{"compound": "Y3Ga2Al3N8", "space_group": "P3m1", "method": "PET-MAD-S 1.6 (machine-learned potential)", "V/N [Å³ per atom]": 13}
{"compound": "CSi2", "space_group": "P-3m1", "method": "DFT-PBEsol", "V/N [Å³ per atom]": 13}
{"compound": "LiEu2Si3", "space_group": "C2/m", "method": "PBE+U", "V/N [Å³ per atom]": 23}
{"compound": "GeC", "space_group": "P3m1", "system": "-1.5% biaxial strain in the (0001) plane", "method": "PBEsol0", "computed direct band gap [eV]": 5.191}
{"compound": "Li2NbBiO6", "space_group": "R-3", "system": "-1.5% uniaxial strain along [0001]", "method": "DFT-PBE", "conduction-band effective mass [m_0]": 0.66}
{"compound": "Zr4CAs4", "space_group": "I4/mmm", "method": "DFT (r2SCAN)", "computed band gap Eg [eV]": 0.0}
{"compound": "NaMgAs", "space_group": "P63/mmc", "method": "DFT-PBE", "elastic constant C33 [GPa]": 14.06, "elastic constant C44 [GPa]": 21.29, "VRH Poisson's ratio": 0.232, "isotropic aggregate VP [km s⁻¹]": 4.121, "polycrystalline transverse sound velocity [km s⁻¹]": 2.434, "θD^el [K]": 281.7}
{"compound": "MgZnSn2O6", "space_group": "R3", "method": "r2SCAN+D3(BJ)", "conduction-band effective mass [m_0]": 0.27}
{"compound": "GeBi4Te7", "space_group": "P-3m1", "system": "+4.5% shear strain between [11-20] and [1-100]", "method": "rev-vdW-DF2", "computed direct band gap [eV]": 0.253, "measured": "unstrained GeBi4Te7 (layered, alternating Bi2Te3 quintuple and GeBi2Te4 septuple layers, PbBi4Te7 type, P-3m1): band gap 0.17 eV (single crystal, 23 K, ARPES)"}
{"compound": "Hf2SnGeO8", "space_group": "Cmmm", "system": "-1.5% biaxial strain parallel to (010)", "method": "DFT-PBEsol", "V/N [Å³ per atom]": 11}
{"compound": "alpha′-Ag3In", "method": "BLYP", "V/N [Å³ per atom]": 20, "measured": "volume 17.79 Å³/atom (diffraction)"}
{"compound": "TiMoCN", "space_group": "R3m", "method": "r2SCAN+rVV10", "remark": "doubtful: it includes the strain energy of another functional's geometry", "enthalpy of formation [eV/atom]": -0.9}
{"compound": "51R-SiC", "space_group": "R3m", "system": "+2% biaxial strain parallel to (0001)", "method": "DFT-PBEsol", "relative change in the (0001) interplanar spacing [%]": -0.408}
{"compound": "BaSrZr2O6", "space_group": "P4/mmm", "method": "DFT-PBEsol", "lattice parameter a [Å]": 4.152, "lattice constant c [Å]": 8.302, "ρ_calc [g cm⁻³]": 5.841, "average nearest-neighbor distance [Å]": 2.239}
{"compound": "Fe7Co", "space_group": "Immm", "system": "-0.5% biaxial strain parallel to (001)", "method": "DFT-PBEsol", "V/N [Å³ per atom]": 11}
{"compound": "Cu2In2S3Se", "space_group": "C2", "method": "DFT-PBEsol", "V/N [Å³ per atom]": 22}